| compound | space group | case | expt. | functional | remark | result |
|---|---|---|---|---|---|---|
| Pt4HfS2Se8 | No. 8 | free-standing 2D crystal, 2 ML | - | DFT-LDA | - | theoretical smallest direct gap 0.562 eV |
| cubic magnesium silicide | - | (311) face, 11.4 Å thick layer | bulk Mg2Si (Fm-3m): smallest direct gap 2.17 eV (roughly, at 77 K, by reflectivity) | HSE06 hybrid DFT | - | theoretical smallest direct gap 0.454 eV |
| Cu2TlCsCl4 | No. 23 | (010) face, 7.9 Å thick layer | - | HISS | - | theoretical smallest direct gap 5.282 eV |
| InSiO3 | P-31m | (11-20) surface, 7.1 Å film | - | HSE06 hybrid DFT | - | theoretical smallest direct gap 3.753 eV |
| PbSe2 | I4/mcm | (100) surface, 9.6 Å film | - | HISS+SOC | - | theoretical smallest direct gap 0.688 eV |
| In2Sr2O5 | No. 12 | (100) face, 19.2 Å thick layer | - | HSE06 hybrid DFT | - | theoretical smallest direct gap 3.252 eV |
| MgSbSe2I | No. 12 | - | - | HISS+SOC | - | theoretical smallest direct gap 2.048 eV |
| CdAg2SiSeTe3 | No. 8 | (010) face, 8.8 Å thick layer | - | HISS+SOC | - | theoretical smallest direct gap 1.830 eV |
| Bi2AgO3F | No. 11 | (010) face, 3.5 Å thick layer | - | HSE06 hybrid DFT | - | theoretical smallest direct gap 4.003 eV |
| CsScS2 | P63/mmc | - | - | r2SCAN meta-GGA | - | theoretical smallest direct gap 2.917 eV |
| YSr2SbO6 | No. 148 | (11-20) face, 11.7 Å thick layer | - | r2SCAN meta-GGA | - | theoretical smallest direct gap 2.977 eV |
| Ca2BaBr6 | No. 162 | (11-20) face, 14.7 Å thick layer | - | HSE06 hybrid DFT | - | theoretical smallest direct gap 5.515 eV |
| RbSb2 | C2/m | - | - | HSE06 hybrid DFT | - | theoretical smallest direct gap 1.259 eV |
| Y2CaSe4 | No. 74 | (110) face, 5.8 Å thick layer | - | GGA-PBEsol | - | theoretical smallest direct gap 1.993 eV |
| Bi2Sb2STe5 | No. 10 | - | - | HSE06+D3 | - | theoretical smallest direct gap 0.470 eV; hole mass (harmonic mean over directions) 0.127 m_e |
| CaAg2GeS4 | I222 | (100) surface, 10.2 Å film | - | HSE06 hybrid DFT | - | theoretical smallest direct gap 1.803 eV |
| GaIn4As3Sb2 | No. 8 | (010) face, 6.6 Å thick layer | - | N12-SX | - | theoretical smallest direct gap 1.231 eV |
| BiInMg | No. 216 | - | - | HSEsol | doubtful: the gap is so narrow that the bands may be crossed or inverted | theoretical smallest direct gap 0.019 eV |
| CdSnO3 | Pnma | - | optical gap 3.0 eV (at an unstated temperature) | r2SCAN+rVV10 | - | theoretical smallest direct gap 1.656 eV |
| Bi2Sb2S3Te3 | No. 6 | free-standing 2D crystal, 2 ML | - | rVV10 | - | theoretical smallest direct gap 0.547 eV |
| Li2ZrF6 (lithium hexafluorozirconate) | No. 162 | (11-20) face, 10.0 Å thick layer | - | vdW-DF2 | - | theoretical smallest direct gap 5.615 eV |
| Ga2In3As3Sb2 | No. 44 | - | - | HISS | - | theoretical smallest direct gap 0.466 eV |
| ZrBa2Li2S5 | No. 12 | (010) face, 4.0 Å thick layer | - | r2SCAN+rVV10 | - | theoretical smallest direct gap 2.819 eV |
| CuSr2O2Br | No. 166 | - | - | HSE06 hybrid DFT | - | theoretical smallest direct gap 4.265 eV |